Simulation summary

BaFeTe$_3$ [P1]; DFT-r2SCAN; calculated density: 5.45 g/cm3; energy above the convex hull of competing phases: 49 meV per atom; cohesive energy (E$_{coh}$): 3.57 eV atom⁻¹; DOS(E$_F$): 0.21 per eV per atom
Ta3Si [Pnma], no spin; r²SCAN+rVV10; mean atomic volume: 16.6 Å^3/atom
MnFeSe2I [P-1]; r²SCAN+rVV10; calculated E$_g$^dir: 0.94 eV
HfZr$_3$C$_2$ [P4$_3$32]; DFT-r2SCAN; calculated density: 7.66 g/cm3; energy above the convex hull of competing phases: 6 meV per atom; cohesive energy (E$_{coh}$): 7.19 eV atom⁻¹; DOS(E$_F$): 0.28 per eV per atom
CaTa$_2$S$_6$ [P-3], NM calculation; DFT-r2SCAN; formation enthalpy: -1.36 eV atom⁻¹
Mn$_2$BiSb [P4mm]; DFT-r2SCAN; mean atomic volume: 28.8 Å^3/atom
YbBeCl4 [Pnna], start: r²SCAN; GW (G₀W₀@r²SCAN); calculated E$_g$: 3.17 eV
CuTaF$_8$ [P-1], NM calculation; r²SCAN+rVV10; calculated density: 5.03 g/cm3; cohesive energy (E$_{coh}$): 4.63 eV atom⁻¹
YBiCoS5 [Pmc21]; r²SCAN+rVV10; magnetic moment per atom: 0.00 μB per atom
In$_2$NbO$_5$ [P2/c]; DFT-r2SCAN; formation enthalpy: -2.19 eV atom⁻¹
Li$_2$Hf$_2$IrPtAlSn (22-3) surface [Cc]; DFT-r2SCAN (remark: may be polar); E$_{surf}$: 1.79 J/m2
SrMn$_2$Co$_2$Ga$_2$Ge$_2$ [P4mm]; DFT-r2SCAN; bulk modulus B$_0$: 72 GPa
antipovite (Cu$_5$O$_2$(PO$_4$)$_2$); DFT-HSE06; mean atomic volume: 11.8 Å^3/atom; vs lab value: volume 11.35 Å³/atom (diffraction)
CaPt3P2F2 [C2/m], no spin; DFT-r2SCAN; calculated density: 9.81 g/cm3; cohesive energy (E$_{coh}$): 5.31 eV atom⁻¹; DOS(E$_F$): 0.22 per eV per atom
CrSeS [C2/m]; r²SCAN+rVV10; magnetic moment per atom: 0.73 μB per atom
CrThS$_3$ [Pnma]; r²SCAN+rVV10; maximum atomic magnetic moment μ$_{max}$: 3.24 Bohr magnetons; saturation magnetic polarisation J$_s$: 0.00 T; magnetic energy difference ΔE = E$_{other}$ − E$_{FM}$ (lowest-energy other order): -13 meV per magnetic atom
Zr$_2$Nb$_2$C$_3$ (31-1) surface [C2/m]; DFT-r2SCAN; vacuum work function: 3.77 eV
Ni$_4$Bi$_2$S [Cmcm]; r²SCAN+rVV10; mean atomic volume: 15.9 Å^3/atom
CuMnWO$_5$F [Pna2$_1$]; r²SCAN+U; calculated density: 6.82 g/cm3; energy above the convex hull of competing phases: 46 meV per atom
Cu$_3$AsTe$_4$ [I-42m]; DFT-HSE06; bulk modulus calculated with the HSE06 hybrid functional: 53 GPa; shear modulus (HSE06): 24 GPa; E (HSE06): 62 GPa
ScSiTe$_3$ [R-3]; DFT-r2SCAN; bulk modulus B$_0$: 18 GPa
NiPdAu [Cmcm]; DFT-r2SCAN; maximum atomic magnetic moment μ$_{max}$: 1.02 Bohr magnetons; abs(P(E$_F$)): 58 %
HgTaF6 [P-1]; G0W0 with spin-orbit coupling; calculated E$_g$: 6.53 eV
MgMn$_2$Zn [F-43m]; DFT-r2SCAN; maximum atomic magnetic moment μ$_{max}$: 3.89 Bohr magnetons; saturation magnetic polarisation J$_s$: 0.01 T; abs(P(E$_F$)): 21 %; magnetic energy difference ΔE = E$_{other}$ − E$_{FM}$ (lowest-energy other order): -298 meV per magnetic atom
Fe8Si [R-3], j: 0.95, double counting: fixed, bands: pbesol, kelvin: 600; PBEsol+DMFT at 600 K with J = 0.95 eV and a fixed double counting; magnetic-ion contribution to the states at the poorer edge of the DMFT gap (0 if there is no gap or a wide band sets it): 0.00 %
Sm4EuNi3C [Cmcm]; DFT-r2SCAN; formation enthalpy: -0.25 eV atom⁻¹
KCu$_2$F$_6$ [Ima2]; r²SCAN+rVV10; magnetic moment per atom: 0.00 μB per atom
Sc2Ge2TeF13 [P21/c]; r²SCAN+rVV10; formation enthalpy: -3.17 eV atom⁻¹
GeTc$_2$O$_6$ [P-31m]; DFT-HSE06; calculated E$_g$^dir: 2.93 eV
MnFeCo$_2$Al$_3$ [I4mm]; DFT-r2SCAN; energy above the convex hull of competing phases: 58 meV per atom; DOS(E$_F$): 0.41 per eV per atom
FeNiP (10-10) surface [P-62m]; DFT-r2SCAN; vacuum work function: 4.58 eV
Ti4MoNi3 [Pmm2]; DFT-r2SCAN; mean atomic volume: 14.3 Å^3/atom